Compound & Theory & Elastic modulus C12 [GPa] & Elastic modulus C44 [GPa] & Largest on-site spin moment [μ_B] & Poisson's ratio from the Hill-averaged bulk and shear moduli & Polycrystalline longitudinal elastic wave velocity vl [km/s] & Speed of sound (shear waves, polycrystal) [km/s] & observed \\
\hline
nickel & PBE & 158.3 & 132.1 & 0.714 & 0.290 & 6.065 & 3.298 & C12 154.9 GPa (single crystal, 300 K), C44 124.7 GPa (single crystal, 293 K, adiabatic), ordered moment 0.6 μB (fcc, for Ni, 0 K, neutron diffraction), Poisson's ratio 0.306 (hard temper), longitudinal speed of sound 6.04 km/s (polycrystal, 295 K), transverse speed of sound 2990 m/s (polycrystal, unmagnetized) \\